Simulation summary

Experiment gives Ga2ZnO4 (Fd-3m) a bulk modulus of 233 GPa (spinel) and a Young's modulus of 227 GPa (polycrystal). Within HSE06, cubic spinel Ga2ZnO4 is found to have a bulk modulus in HSE06 of 196 GPa, a shear modulus in HSE06 of 89 GPa and a Young's modulus in HSE06 of 232 GPa.
Within HSE06, Tl3BO3 (P63/m) is found to have a bulk modulus in HSE06 of 22 GPa, a shear modulus in HSE06 of 12 GPa and a Young's modulus in HSE06 of 30 GPa.
Ba2CaSeO6 (Fm-3m) was studied in HSE06, where its bulk modulus in HSE06 equals 121 GPa, its shear modulus in HSE06 equals 73 GPa and its Young's modulus in HSE06 equals 182 GPa.
When VLaO4 (I41/amd) is measured, the bulk modulus is 93 GPa (nanostructure, high-pressure XRD). Within HSE06, tetragonal VLaO4 is found to have a bulk modulus in HSE06 of 113 GPa, a shear modulus in HSE06 of 37 GPa and a Young's modulus in HSE06 of 100 GPa.
Experimentally, ZrBaO3 (Pm-3m) has a shear modulus of 103 GPa (cubic perovskite) and a Young's modulus of 240.5 GPa (polycrystal, 96% dense, 298 K). cubic perovskite ZrBaO3 was studied in HSE06, where its bulk modulus in HSE06 equals 165 GPa, its shear modulus in HSE06 equals 102 GPa and its Young's modulus in HSE06 equals 253 GPa.
In the lab, ScLiSiO4 (Pnma) shows a bulk modulus of 118 GPa (olivine, single crystal, 300 K, isothermal, K' fixed at 4, high-pressure X-ray diffraction). Within HSE06, olivine-type ScLiSiO4 is found to have a bulk modulus in HSE06 of 114 GPa, a shear modulus in HSE06 of 70 GPa and a Young's modulus in HSE06 of 174 GPa.
Hg2SiO4 (Fddd) was studied in HSE06+D3, where its bulk modulus in HSE06 equals 78 GPa, its shear modulus in HSE06 equals 26 GPa and its Young's modulus in HSE06 equals 70 GPa.
ordered Hg0.5Zn0.5O (R-3m) was studied in HSE06, where its bulk modulus in HSE06 equals 111 GPa, its shear modulus in HSE06 equals 22 GPa and its Young's modulus in HSE06 equals 62 GPa.
In experiments on BeS (F-43m), the bulk modulus is 105 GPa. Within HSE06, zinc-blende BeS (F-43m) is found to have a bulk modulus in HSE06 of 98 GPa, a shear modulus in HSE06 of 71 GPa and a Young's modulus in HSE06 of 171 GPa.
BiSr2KF8 (I4/mmm) was studied in HSE06, where its bulk modulus in HSE06 equals 65 GPa, its shear modulus in HSE06 equals 30 GPa and its Young's modulus in HSE06 equals 78 GPa.
When Ni2GeO4 (Fd-3m) is measured, the bulk modulus is 203 GPa. Within HSE06, Ni2GeO4 (Fd-3m) is found to have a bulk modulus in HSE06 of 207 GPa, a shear modulus in HSE06 of 92 GPa and a Young's modulus in HSE06 of 241 GPa.
CaAl2O4 (Cmcm) was studied in HSE06, where its bulk modulus in HSE06 equals 198 GPa, its shear modulus in HSE06 equals 120 GPa and its Young's modulus in HSE06 equals 300 GPa.
Within HSE06, SnBaGe3O9 (P-6c2) is found to have a bulk modulus in HSE06 of 101 GPa, a shear modulus in HSE06 of 44 GPa and a Young's modulus in HSE06 of 114 GPa.
In the lab, Ti2MgO5 (Cmcm) shows a bulk modulus of 167 GPa (single crystal, high-pressure single-crystal X-ray diffraction to 8 GPa) and a Young's modulus of 250 GPa (298 K). Within HSE06, pseudobrookite Ti2MgO5 is found to have a bulk modulus in HSE06 of 182 GPa, a shear modulus in HSE06 of 82 GPa and a Young's modulus in HSE06 of 213 GPa.
Within HSE06, In2TeO6 (P321) is found to have a bulk modulus in HSE06 of 167 GPa, a shear modulus in HSE06 of 70 GPa and a Young's modulus in HSE06 of 185 GPa.
Measurements on SnZn2O4 (inverse cubic spinel, Fd-3m) find a bulk modulus of 150 GPa (300 K, high-pressure synchrotron powder XRD). SnZn2O4 (Pnma) was studied in HSE06, where its bulk modulus in HSE06 equals 56 GPa, its shear modulus in HSE06 equals 26 GPa and its Young's modulus in HSE06 equals 68 GPa.
Within HSE06, Ti2CaO5 (Pmmn) is found to have a bulk modulus in HSE06 of 75 GPa, a shear modulus in HSE06 of 47 GPa and a Young's modulus in HSE06 of 116 GPa.
When CrSi2 (P6222) is measured, the bulk modulus is 172 GPa (single crystal), the shear modulus is 147 GPa and the Young's modulus is 347 GPa. Within HSE06, hexagonal CrSi2 is found to have a bulk modulus in HSE06 of 226 GPa, a shear modulus in HSE06 of 184 GPa and a Young's modulus in HSE06 of 434 GPa.
Within HSE06, spinel Rh2CdO4 is found to have a bulk modulus in HSE06 of 196 GPa, a shear modulus in HSE06 of 55 GPa and a Young's modulus in HSE06 of 151 GPa.
Within HSE06, MnZnCa3O6 (R-3c) is found to have a bulk modulus in HSE06 of 134 GPa, a shear modulus in HSE06 of 75 GPa and a Young's modulus in HSE06 of 190 GPa.
BaCa6O17P4 (R-3m) was studied in HSE06, where its bulk modulus in HSE06 equals 95 GPa, its shear modulus in HSE06 equals 49 GPa and its Young's modulus in HSE06 equals 125 GPa.
Within HSE06, AlGa2N3 (Imm2) is found to have a bulk modulus in HSE06 of 203 GPa, a shear modulus in HSE06 of 119 GPa and a Young's modulus in HSE06 of 299 GPa.
Within HSE06, ErPaO4 (P4/mmm) is found to have a bulk modulus in HSE06 of 222 GPa, a shear modulus in HSE06 of 97 GPa and a Young's modulus in HSE06 of 255 GPa.
Experiment gives Sn2Nd2O7 (Fd-3m) a bulk modulus of 199 GPa (polycrystal, ultrasonic resonance). Within HSE06, pyrochlore Sn2Nd2O7 is found to have a bulk modulus in HSE06 of 182 GPa, a shear modulus in HSE06 of 96 GPa and a Young's modulus in HSE06 of 245 GPa.
Within HSE06, Cu5O2(AsO4)2 (P-1) is found to have a bulk modulus in HSE06 of 82 GPa, a shear modulus in HSE06 of 44 GPa and a Young's modulus in HSE06 of 111 GPa.
HfVF6 (Fm-3m) was studied in HSE06, where its bulk modulus in HSE06 equals 80 GPa, its shear modulus in HSE06 equals 35 GPa and its Young's modulus in HSE06 equals 91 GPa.
Within HSE06, CrCuTeO6 (P42nm) is found to have a bulk modulus in HSE06 of 213 GPa, a shear modulus in HSE06 of 114 GPa and a Young's modulus in HSE06 of 290 GPa.
Within HSE06, Ag2GaBSe4 (I-4) is found to have a bulk modulus in HSE06 of 64 GPa, a shear modulus in HSE06 of 21 GPa and a Young's modulus in HSE06 of 57 GPa.
Within HSE06, ordered Sr0.5Ca0.5O2 (C2) is found to have a bulk modulus in HSE06 of 86 GPa, a shear modulus in HSE06 of 41 GPa and a Young's modulus in HSE06 of 106 GPa.
Within HSE06, InGaAsP (R3m) is found to have a bulk modulus in HSE06 of 68 GPa, a shear modulus in HSE06 of 40 GPa and a Young's modulus in HSE06 of 99 GPa.
Within HSE06, TaTiLuO6 (P21/c) is found to have a bulk modulus in HSE06 of 161 GPa, a shear modulus in HSE06 of 77 GPa and a Young's modulus in HSE06 of 199 GPa.
MnMgF6 (R-3) was studied in HSE06, where its bulk modulus in HSE06 equals 26 GPa, its shear modulus in HSE06 equals 35 GPa and its Young's modulus in HSE06 equals 72 GPa.